Calculated properties

When 6R-TaSe2 [R3m] is calculated with optB86b-vdW, the interlayer sliding barrier is 2.60 meV/Å² and the interlayer slip barrier (harder-to-shear interface if there are two) is 3.32 meV/Å².

When Lu2Co4B4C2H [Amm2] (non-spin-polarized) is calculated with r²SCAN, the mass density is 8.71 g/cm^3, the atomisation energy per atom is 5.74 eV per atom and the density of states at the Fermi energy is 0.416 per eV per atom.

We ran r²SCAN+rVV10 on KCl3 [Pnma] and found that its self-trapping energy EST of a hole is 0.62 eV and its depth of the in-gap state of the self-trapped hole is 1.94 eV.

When a Sr5Ge3(0 0 1) slab [I4/mcm] is calculated with GGA-PBE, the surface energy per unit area is 0.64 J/m2.

We ran r²SCAN+rVV10 on Ca2Mg2CuP3 [P-6m2] and found that its mean atomic volume is 20.5 Å³ per atom.

We ran HSE06 on PdHfF6 [R-3] and found that its theoretical smallest valence-to-conduction band separation at the same k-point is 4.43 eV.

We ran r²SCAN+rVV10 on KAg [R-3m] and found that its interlayer sliding barrier is 0.28 meV/Å² and its interlayer slip barrier (harder-to-shear interface if there are two) is 0.28 meV/Å².

When a Pt5PbP(1 1 2) slab [P4/mmm] is calculated with r²SCAN, the work function Φ is 4.85 eV.

When the (100) surface of tetragonal Mo5Si3 [I4/mcm] is calculated with r²SCAN+rVV10, the work function Φ is 4.16 eV.

We ran rev-vdW-DF2 on Te3I [P4/nmm] and found that its mass density is 5.98 g/cm^3 and its density of states at the Fermi energy is 0.717 per eV per atom.

We ran HSE06 on CaAl2O(BO3)2 [R32] and found that its theoretical smallest valence-to-conduction band separation at the same k-point is 6.55 eV.

When HfTaAl4 [P63mc] is calculated with r²SCAN, the mass density is 7.96 g/cm^3, the energy above the convex hull of competing phases is 44 meV/atom, the atomisation energy per atom is 5.17 eV per atom and the density of states at the Fermi energy is 0.47 per eV per atom.

When the (01-12) surface of Th2N2Se [P-3m1] is calculated with r²SCAN+rVV10, the surface energy per unit area is 1.24 J/m2.

When TiNF [R-3m] is calculated with r²SCAN+D4, the mean atomic volume is 10.4 Å³ per atom.

When dissolved hydrogen in rhodium containing 1000 parts per million titanium and held at 136 °C and +1.5 GPa is calculated with PBE with harmonic transition-state theory and trapping (remark: positive pressure is hydrostatic tension), the base-10 logarithm of the apparent diffusion coefficient D_app in m² s⁻¹ is -12.14 and the log₁₀ of the permeability Φ in mol/(m·s·Pa^0.5) is -14.89.

We ran our DFT code (PBE) on Rh(111) at 250 °C and 100 Pa and found that its energy of the most favorable exchange with the second layer is 0.00 eV, its forward barrier of the O + H step is 1.09 eV, its ΔE‡(OH + H) is 0.79 eV and its log10 of the surface cleaning time in seconds is -2.90.

We ran our DFT code (r²SCAN) on C in Si(001) at +3% strain under Bi at Δμ = −0.2 eV and found that its surface energy (E_surf) is 0.622 J/m2, its chemical potential at which the surface clears is -1.07 eV, its distance from a phase boundary is 0.68 eV and its ΔE_seg is -0.0575 eV.

We ran VASP (PBEsol with hybrid band edges) on GaN with 24% AlN, doped with 10^16 cm⁻³ Mg, grown at 950 °C with anion share 1 and 10^0 bar of hydrogen, annealed at 950 °C (remark: hydrogen from H2 or its compound with the anion, whichever gives it the lower chemical potential) and found that its acceptor level above the valence band maximum is 0.695 eV.

When ScNiSn [Pnma] is calculated with r²SCAN, the ΔHf is -0.65 eV per atom.

We ran our DFT code (r²SCAN) on GaP, doped with 10^18.1 cm⁻³ C, grown at 900 °C with anion share 0 and 10^−2 bar of hydrogen, annealed at 500 °C and found that its log10 of the p-type carrier density in 1/cm³ is 18.01, its acceptor level above the valence band maximum is 0.0392 eV, its base-10 logarithm of the compensating charge per cubic centimeter is 12.48 and its supersaturation Δμ is 0.496 eV.

We ran GGA-PBE on L12 ScPt3 and found that its ΔHf is -1.04 eV per atom. Experimentally, it has a formation enthalpy of -380 kJ/mol.

We ran r²SCAN+rVV10 on FeOCl-type ZrNCl and found that its ΔHf is -2.13 eV per atom.

When BeAl2Te4 [I-42m] is calculated with HSE06+D3, the theoretical bandgap energy is 2.23 eV.

We ran r²SCAN+rVV10 on NaDyCl4 [P2/c] (remark: 4f moments left out) and found that its net magnetization is 0.00 Bohr magnetons per atom.